{"formula": "Hf1 S1 Se1", "sg": "C2/m", "case": "free-standing 2D crystal, layer count 3", "xc": "PBE", "CBM depth below vacuum [eV]": 5.26}
{"formula": "wurtzite boron phosphide (11-20) surface", "sg": "P6_3mc", "case": "8.0 Å thin film", "xc": "HSE06@PBE", "ionization potential [eV]": 6.13}
{"formula": "Cl3 I2 Na5", "sg": "C2/m", "xc": "PBE", "closest atom–atom distance [Å]": 2.791}
{"formula": "CoNiCu", "sg": "P3m1", "case": "(11-20) surface, 3.7 Å film", "xc": "PBEsol", "work function Φ [eV]": 4.53}
{"formula": "Ag1 Ni1 (11-20) surface", "sg": "P-6m2", "case": "4.0 Å thin film", "xc": "r2SCAN", "spin polarization P close to the Fermi level [%]": -60.25}
{"formula": "thortveitite (Sc2Si2O7)", "sg": "C2/m", "xc": "PBE", "a-axis lattice constant [Å]": 6.553, "lattice parameter b [Å]": 8.578, "unit-cell parameter c [Å]": 4.734, "theoretical density [g cm⁻³]": 3.304, "average nearest-neighbour interatomic distance [Å]": 1.723, "conventional unit cell angle β [°]": 102.9, "observed": "a = 6.503, b = 8.498, c = 4.682 Å (structure refinement, on the paper's own axes), density = 3.3 g/cm³ (thortveitite)"}
{"formula": "C2 Ge1 Si3 (100) surface", "sg": "Imm2", "case": "6.5 Å thin film", "xc": "PBE", "surface energy [J/m^2]": 1.37}
{"formula": "Ge1 Pt1 Ru1 Si1", "sg": "P2_1", "xc": "PET-OMat-S (machine-learned potential)", "B0 [GPa]": 185}
{"formula": "BaHfO2", "sg": "R3m", "case": "(11-20) surface, 7.4 Å film", "xc": "PBE", "surface energy [J/m^2]": 0.02}
{"formula": "Hf1 Te8 W1 (100) surface", "sg": "P422", "case": "13.2 Å thin film", "xc": "PBE", "work function Φ [eV]": 4.73}
{"formula": "monoclinic gallium(III) sulfide", "xc": "GLLB-SC", "computed Eg [eV]": 3.06, "observed": "band gap = 3.2 eV"}
{"formula": "Zn", "sg": "Fm-3m", "case": "(001) surface, 9.6 Å film", "xc": "PBEsol", "surface energy [J/m^2]": 1.09, "observed": "Zn (P63/mmc): mean surface energy = 0.83 J/m² (solid at melting point)"}
{"formula": "spinel LiTi2O4", "sg": "Fd-3m", "xc": "r2SCAN", "density of electronic states g(E) within roughly 0.4 eV on either side of the Fermi level [states/eV per atom]": 0.327}
{"formula": "Ga3 S1 Se2", "sg": "Cm", "case": "free-standing 2D crystal, layer count 2", "xc": "LDA", "computed minimum direct energy gap [eV]": 1.431}
{"formula": "Ge1 S1 Se1", "sg": "P3m1", "case": "Sb at the Ge position (SbGe), 1 out of 9", "xc": "PBE", "remark": "doubtful: it includes the strain energy of another functional's geometry", "energy of substitution [eV]": 0.03}
{"formula": "CaV2As2", "sg": "P-3m1", "xc": "AM05", "density of electronic states g(E) within roughly 0.2 eV on either side of the Fermi level [states/eV per atom]": 0.489}
{"formula": "Ge2 Mg1 O6 Zn1", "sg": "R3", "xc": "rigid-ion Morse (force field)", "second-order elastic constant C44 [GPa]": 59.97, "Hill-averaged Poisson ratio": 0.295, "longitudinal acoustic velocity (polycrystalline average) [km/s]": 7.432, "vt (polycrystal) [km/s]": 4.004, "elastic Debye temperature θD [K]": 621.4}
{"formula": "Sr (strontium)", "sg": "Fm-3m", "xc": "WC", "density of electronic states g(E) within roughly 0.4 eV on either side of the Fermi level [states/eV per atom]": 1.278}
{"formula": "Mo2 S1 Te3", "sg": "Cm", "case": "free-standing 2D crystal, 1L", "xc": "HSE06@PBE", "remark": "doubtful", "ionization potential [eV]": 4.87}
{"formula": "Ge1 Sb2 Se2 Te2", "sg": "R3m", "case": "free-standing 2D crystal, layer count 2", "xc": "rev-vdW-DF2", "remark": "doubtful", "work function Φ [eV]": 5.31}
{"formula": "Bi3 Sb1 Se2 Te4 (010) surface", "sg": "Cm", "case": "4.3 Å thin film", "xc": "PBEsol", "computed Eg [eV]": 1.34}
{"formula": "Pb4 S4 Se1 Sn2 Te1", "sg": "C2", "xc": "PBE", "remark": "doubtful: the cell and its end members may not have kept one structure", "alloy formation enthalpy from the Imm2 parent compounds Pb2SnS2Se and Pb2SnS2Te [meV atom⁻¹]": 1.046}
{"formula": "Mn1 Nb1 P1", "sg": "Pnma", "xc": "CHGNet 0.3.0 (machine-learned potential)", "V/N [Å3/atom]": 13.2}
{"formula": "CoNiGeSi", "sg": "P21", "xc": "MACE-MPA-0 (machine-learned potential)", "V/N [Å3/atom]": 11.7}